Computed values

## Y5Ag2Bi (I4/mcm)
DFT-r2SCAN results
bare plasma frequency ω_pl: 2.07 eV
rms band velocity at the Fermi level: 2.23 ×10⁵ m/s
figure of merit ρ_0λ: 27.9 ×10⁻¹⁶ Ω m²
ħω_p,min: 1.84 eV
max. plasma freq.: 2.47 eV
ρλ product along the best axis: 21.0 ×10⁻¹⁶ Ω m²

## Mg4Pd15Sb (P4/mmm)
DFT-r2SCAN results
absorption cross section per particle volume (C_abs/V) for a small sphere immersed in water, 400 to 700 nm: 16 μm²/μm³
absorption cross section per particle volume (C_abs/V) for a small sphere immersed in water, 700 to 1350 nm: 5.0 μm²/μm³

## La2Ni4CuSb3 (P-4m2)
DFT-r2SCAN results
copper 3d occupation number per atom: 9.8
mean energy of the filled copper 3d states measured from the Fermi level: -2.74 eV
antimony 5s occupation number per atom: 1.5
mean energy of the filled antimony 5s states measured from the Fermi level: -10.15 eV
antimony 5p occupation number per atom: 3.6
mean energy of the filled antimony 5p states measured from the Fermi level: -3.63 eV

## LiV2O4 (R-3m)
r²SCAN+U results
magnetisation μ_0M: 0.50 T
spin polarization at the Fermi level: 100 %

## TlLa2SbO7 (Imma)
DFT-HSE06 results
calculated E_g^dir: 2.78 eV
calculated band gap with SOC: 2.77 eV
calculated direct band gap with SOC: 2.77 eV

## La6As3P2Se (C2/m)
r²SCAN+rVV10 results
absorption cross section per particle volume (C_abs/V) for a small sphere immersed in water, 400 to 700 nm: 9.9 μm²/μm³
absorption cross section per particle volume (C_abs/V) for a small sphere immersed in water, 700 to 1350 nm: 2.7 μm²/μm³

## Ba2Au4Zn3Ge (P-4m2)
DFT-r2SCAN results
principal component of the electric field gradient at the barium site: 1.72 ×10²¹ V/m²
η of the EFG at Ba: 0.47
size of the Ba NMR quadrupolar coupling C_Q: 9.79 MHz
highest zero-field quadrupole resonance frequency of the Ba nuclei: 5.07 MHz
principal component of the electric field gradient at the germanium site: -4.54 ×10²¹ V/m²
η of the EFG at Ge: 0.00

## elemental manganese (Im-3m)
DFT-r2SCAN results
distance between nearest manganese atoms: 2.69 angstrom

## Sr8MnFe7O24 (Pm-3m)
DFT-HSE06 results
calculated bandgap E_g for a single spin orientation: 1.76 eV

## Rb2RuO2F4 (C2/m)
DFT-r2SCAN results
rubidium 4p occupation number per atom: 6.0
occupied Rb 4p band centre relative to the VBM: -8.64 eV
ruthenium 4d occupation number per atom: 5.4
occupied Ru 4d band centre relative to the VBM: -4.40 eV
oxygen 2p occupation number per atom: 4.5
occupied O 2p band centre relative to the VBM: -2.89 eV

## PuPt2In7 (I4/mmm)
DFT-r2SCAN results
remark: metallic, and in good metals electrons carry most of the heat
K/μ: 2.29
longitudinal wave velocity: 3.41 km/s
transverse elastic wave velocity v_t: 1.79 km/s
mean sound velocity v_m: 2.00 km/s
Debye temperature: 208 K
minimum lattice contribution to the thermal conductivity: 0.47 W/(m K)
measured: Debye temperature 174 K (from a fit between 7 and 13 K, from the heat capacity, on a single crystal)

## YNb2Ge2 (I4/mmm)
DFT-r2SCAN results
imaginary part of the interband dielectric function at 3 eV: 17
imaginary part of the interband dielectric function at 5 eV: 10

## Ni3PS (P21/m)
DFT-r2SCAN results
calculated band gap: 0.0 eV

## Sc4GeAsSe2 (P2/m)
DFT-r2SCAN results
reflectivity for light of wavelength 450 nm: 35 %
reflectivity for light of wavelength 550 nm: 39 %
reflectivity for light of wavelength 633 nm: 40 %
reflectivity for light of wavelength 650 nm: 40 %

## RbLi2OsCl8 (P-1)
r²SCAN+rVV10 results
electron effective mass at 3° from the c axis: 33 m_0

## La2Ag4InSn3 (P-4m2)
DFT-r2SCAN results
PDOS(E_F) of tin 5p orbitals per eV per atom of Sn: 0.41